Computed values

At the PBEsol+D3(BJ) level, GeSi2N4 [Cc] shows a conduction-band effective mass of 0.60 m_e.
As measured, TiZrO4 (alloy, Pbcn) has a Young's modulus of 161 GPa (impulse excitation on ceramics of several porosities). At the MACE-MPA-0 (machine-learned potential) level, TiZrO4 [Cmmm, No. 65] (at 5 GPa) shows a G_Hill of 94.22 GPa and a modulus of elasticity (Hill average) of 248.2 GPa.
According to rev-vdW-DF2, Mo2Se3Te [P3m1, No. 156] (-0.8% biaxial strain in the (0001) plane) has a cell length a of 3.334 Å, a c lattice constant of 13.32 Å, a volumetric mass density of 7.207 g/cm³, a mean NN distance of 2.570 Å, a minimum distance from Mo to its nearest neighbors of 2.536 Å and a longest Mo bond length in the first coordination shell of 2.711 Å.
According to PBE+D3(BJ), W3MoS8 [P-6m2, No. 187] (-4.5% biaxial strain in the (0001) plane) has a cell length a of 3.010 Å, a c lattice constant of 24.61 Å, a volumetric mass density of 7.771 g/cm³, a mean NN distance of 2.380 Å, a minimum distance from Mo to its nearest neighbors of 2.372 Å and a longest Mo bond length in the first coordination shell of 2.372 Å.
In the lab, unstrained SnSb (Fm-3m) shows a volume of 28.79 Å³/atom (diffraction). At the DFT-PBE level, SnSb [P4/mmm, No. 123] (-0.75% uniaxial strain along [110]) shows an average volume per atom of 30 Å³ per atom.
According to DFT-PBE, GaAlNAs [Pm] has an average volume per atom of 17 Å³ per atom.
At the DFT (r2SCAN) level, YSc2N3 [P-3m1, No. 164] (+2% uniaxial strain along [0001]) shows a strain energy of 5.879 meV per atom and a σ (uniaxial, tension positive) of 7.600 GPa.
According to MACE-MPA-0 (machine-learned potential), Ag2La2Si3O10 [I4/mmm] (remark: without LO-TO splitting) has a maximum zone-center phonon frequency (no LO-TO splitting) of 903 cm-1.
At the PET-OMat-S (machine-learned potential) level, HfWN2 [P3m1] shows a C44 of 24.68 GPa, a Poisson's ratio (Hill) of 0.420, a polycrystalline P-wave velocity of 4.594 km/s, a S-wave velocity of the polycrystalline material of 1.703 km/s and a Debye characteristic temperature from elastic data of 242.0 K.
At the DFT-PBEsol level, CdZnS2 [P6_3mc, No. 186] (+2% biaxial strain in the (10-10) plane) shows an average volume per atom of 22 Å³ per atom.
In the lab, Cs2SnBr2I4 (alloy, Fm-3m) shows an optical gap of 1.4 eV (film, UV-vis-NIR absorption edge). According to PW91, Cs2SnBr2I4 [Imm2, No. 44] has a computed minimum direct band gap of 0.492 eV.
Experiment gives unstrained BaTiO3 (tetragonal, P4mm) a smallest direct gap of 3.05 eV (single crystal, 298 K, from k^2 extrapolation, optical absorption edge). According to GW (G₀W₀@PBE), rhombohedral BaTiO3 [R3m, No. 160] (+1.6% biaxial strain in the (10-10) plane) has a computed minimum direct band gap of 4.934 eV.
At the HSEsol level, SrMnOTe [Cmcm, No. 63] shows a computed band gap of 0.0 eV.
At the DFT-PBEsol level, WMoN3F3 [Cm, No. 8] shows a cell length a of 7.809 Å, a b-axis length of 7.985 Å, a c lattice constant of 3.944 Å, a volumetric mass density of 5.117 g/cm³, a mean NN distance of 1.854 Å and a β (conventional cell) of 90.68 degrees.
As measured, SnTe (Fm-3m) has a transverse speed of sound of 1750 m/s (ultrasonic pulse echo) and a Debye temperature of 175 K (cubic NaCl, calorimetric, 3-D Debye fit to heat capacity, 50 K to room temperature). According to DFT-PBEsol, cubic SnTe has a S-wave velocity of the polycrystalline material of 2.184 km/s and a Debye characteristic temperature from elastic data of 229.1 K.
At the LAK level, K2NaCrF6 [Fm-3m] shows a computed band gap of 3.8 eV.
At the GW (G₀W₀@PBEsol) level, half-Heusler TiPtGe [F-43m, No. 216] (+1.6% biaxial strain in the (001) plane) shows a computed minimum direct band gap of 2.001 eV.
According to DFT-PBE, CuAu-ordered AlGaAs2 [P-4m2, No. 115] (remark: doubtful) has a static εr of 14.
At the PBE+U level, Sc2BiFeO6 [Cm] (+2% biaxial strain in the (001) plane, other dimensions held) shows a max. atomic spin moment ms of 3.768 μB.
At the DFT-PBEsol level, TaVS5 [Pm, No. 6] (at 3 GPa) shows a longest S bond length in the first coordination shell of 2.371 Å and a relative change in volume ΔV/V0 of -5.343 %.
At the r2SCAN+rVV10 level, RuIrO4 [P-42_1m, No. 113] (-1.5% biaxial strain in the (110) plane) shows an electronic DOS in a window of about ±0.4 eV centered on the Fermi energy of 0.450 states/eV per atom.
According to MACE-MPA-0 (machine-learned potential), wurtzite CdSe (-3% uniaxial strain along [0001]) (remark: without LO-TO splitting) has a maximum zone-center phonon frequency (no LO-TO splitting) of 170 cm-1.
At the DFT-PBE level, Nb3AsP2 [Cm] (Cm order with 25% unlike pairs) (remark: doubtful: it includes the strain energy of another functional's geometry) shows a formation energy per atom of -0.9 eV/atom.
According to PET-OMat-S+D3(BJ) (machine-learned potential), CaCdZn2O4 [Amm2, No. 38] (+1.5% biaxial strain in the (010) plane) has a strain energy of 3.313 meV per atom and a mean biaxial stress (tension positive) of 2.374 GPa.
According to DFT (r2SCAN), TlMnF3 [Pm-3m, No. 221] (+2.25% uniaxial strain along [001], other dimensions held) has a mean NN distance of 2.299 Å, a minimum distance from Tl to its nearest neighbors of 2.991 Å and a longest Tl bond length in the first coordination shell of 3.024 Å.
At the DFT-PBE level, a free-standing 2D crystal of GeTe2 (remark: doubtful) shows an electronic DOS in a window of about ±0.2 eV centered on the Fermi energy of 0.373 states/eV per atom.
At the HSE06@PBE level, Ba2H3NSe6 [P-62m, No. 189] shows a computed band gap of 0.8 eV.
According to DFT-PBEsol, AlInGa4P4As2 [Cm, No. 8] (+2% biaxial strain in the (100) plane, other dimensions held) has a harmonic mean of the directional hole effective masses of 0.164 m_e, a strain energy of 9.920 meV per atom and a mean biaxial stress (tension positive) of 3.485 GPa.
According to PBE+D3, MgZnSe2 [P3m1, No. 156] (P3m1 order with 12% unlike pairs) (remark: doubtful: it includes the strain energy of another functional's geometry) has an energy measured from that of the P3m1 ordering with an unlike-pair fraction of 38% of -3.830 meV per atom.
In the lab, TiS2 (P-3m1) shows a band gap of 0.3 eV (give or take 0.1, an indirect gap, at an unstated temperature, by angle-resolved photoemission, on a nearly stoichiometric sample). At the PBE+D3(BJ) level, TiS2 [P-3m1] (-1.2% uniaxial strain along [1-100]) shows a computed band gap of 0.0 eV.
Measurements on Na6ZnSn2 (C2/m) find a = 10.077, b = 5.473, c = 9.316 Å (single crystal, 293 K, single-crystal X-ray diffraction, on the paper's own axes). At the DFT-PBEsol level, Na6ZnSn2 [C2/m, No. 12] (+1.2% biaxial strain in the (010) plane) shows a cell length a of 10.11 Å, a b-axis length of 5.408 Å, a c lattice constant of 9.350 Å, a volumetric mass density of 2.894 g/cm³, a mean NN distance of 2.985 Å and a minimum distance from Zn to its nearest neighbors of 2.570 Å.
At the DFT (r2SCAN) level, Ti2SiGe [C2/m, No. 12] shows an electronic DOS in a window of about ±0.2 eV centered on the Fermi energy of 0.514 states/eV per atom and a mean carrier speed at the Fermi energy of 3.591 10⁵ m/s.